## Ta3NbN4O4 in Cm
MACE-MPA-0 (machine-learned potential) results
lowest optical phonon frequency at Γ (imaginary shown as negative): 46.21 1/cm

## cesium fluorosilicate in Fm-3m
PET-MAD-S 1.6+D3(BJ) (machine-learned potential) results
remark: without LO-TO splitting
top zone-centre optical mode: 724 1/cm
measured: highest zone-centre phonon 723 cm⁻¹ (powder, infrared absorption in Nujol mull)

## molybdenum ditelluride, nanosheet
DFT (PBE) results
calculated band gap: 1.1 eV

## FeCoPtNi in Pm
PET-OMat-S (machine-learned potential) results
enthalpy of formation: -0.1 eV/atom